DFT results

crystal, space group, case, method, remark, result, experimental value
SrZrO3, Pnma, on the r2SCAN structure, QSGW with the vertex, -, computed VBM–CBM gap 6.8 eV, -
rutile SnO2, -, -, vdW-DF-cx, -, cell length a 4.773 Å; c lattice constant 3.220 Å, "a = 4.761, c = 3.201 Å (tetragonal, polycrystal, minority phase in sintered SnTe pellet, powder XRD Rietveld)"
Ca10Ge16B6O51, Pba2, -, optB88-vdW, -, enthalpy of formation -2.4 eV per atom, -
SrMgSnSe4, Fdd2, on the r2SCAN+rVV10 structure, HISS, -, computed smallest direct gap 3.26 eV, -
monoclinic NaSbS2, C2/c, -, BEEF-vdW, -, computed smallest direct gap 1.19 eV, "NaSbS2 (alloy, Fm-3m): smallest direct gap = 2.0 eV (film, optical absorption)"
zinc blende AlP, -, -, PBE+D3, -, B0 88 GPa, bulk modulus = 95 GPa
AgAsSe2, "R-3m, no. 166", -, DFT (r2SCAN), -, average volume per atom 21 Å3/atom, volume = 22.54 Å³/atom (diffraction)
fluorite-type BaF2, -, on the r2SCAN structure, DFT-PBEsol, on the structure from r²SCAN, ε∞ 2.39, electronic permittivity = 2.16
YMnO3, P63cm, -, r2SCAN0, -, cell length a 6.104 Å; c lattice constant 11.370 Å, "a = 6.141, c = 11.4 Å (hexagonal)"
rock salt TaC, "Fm-3m, no. 225", -, revPBE, -, enthalpy of formation -0.6 eV per atom, formation enthalpy = -34 kcal/mol (298 K)
Tl4PbTe3, "I4/mcm, no. 140", -, hybrid DFT (HSE06), -, computed VBM–CBM gap 0.4 eV, "band gap = 0.19 eV (tetragonal, single crystal, ellipsometry / UV-vis diffuse reflectance)"
hauerite (MnS2), Pa-3, -, rev-vdW-DF2, -, polycrystalline shear modulus G 105 GPa; Young's modulus (isotropic average) 254 GPa; polycrystalline Poisson's ratio ν 0.211; second-order elastic constant C11 357 GPa; second-order elastic constant C12 41.0 GPa; second-order elastic constant C13 41.0 GPa, -
rock salt SrSe, -, -, DFT (LDA), -, static dielectric constant 11, static permittivity = 8.5
B2 TmCd, -, -, rev-vdW-DF2, -, polycrystalline shear modulus G 29.2 GPa; Young's modulus (isotropic average) 76.4 GPa; polycrystalline Poisson's ratio ν 0.307; second-order elastic constant C11 84.7 GPa; second-order elastic constant C12 56.8 GPa; second-order elastic constant C13 56.8 GPa, -
orthorhombic As2O5, -, -, DFT (r2SCAN), -, computed smallest direct gap 2.52 eV, -
galena (PbS), Fm-3m, on the r2SCAN+rVV10 structure, r2SCAN+rVV10 with independent particles and r2SCAN+rVV10's gap, -, ε∞ 14.7, electronic permittivity = 17.9 (298 K)
CrF3, "R-3c, no. 167", -, rVV10, -, average volume per atom 12 Å3/atom, -
Tl2S, R3, -, vdW-DF2, it relaxed far from the starting structure, cell length a 13.249 Å; c lattice constant 19.221 Å, "a = 12.12, c = 18.175 Å (carlinite)"
Heusler Co2TiAl, "Fm-3m, no. 225", -, vdW-DF2, -, net magnetic moment μ 0.2 μ_B/atom, saturation moment per atom = 0.175 μB (L2_1)
CoBr2, P-3m1, -, PBE0, -, spin magnetic moment of Co 2.68 Bohr magnetons, "ordered moment = 2.8 μB (for Co, neutron diffraction)"
NdN, Fm-3m, -, BEEF-vdW, -, enthalpy of formation -1.3 eV per atom, formation enthalpy = -73 kcal/mol (NaCl type)
alpha-CsCl, Pm-3m, -, r2SCAN+rVV10, -, average volume per atom 34 Å3/atom, volume = 34.84 Å³/atom (diffraction)
AlI3, "P21/c, no. 14", -, vdW-DF-cx, -, cell length a 9.542 Å; lattice parameter b 6.001 Å; c lattice constant 11.837 Å; unit cell parameter beta 107.91 degrees, -
CaB6, Pm-3m, -, DFT (r2SCAN), -, B0 155 GPa, "bulk modulus = 170 GPa (powder, synchrotron XRD in a diamond anvil cell at room temperature)"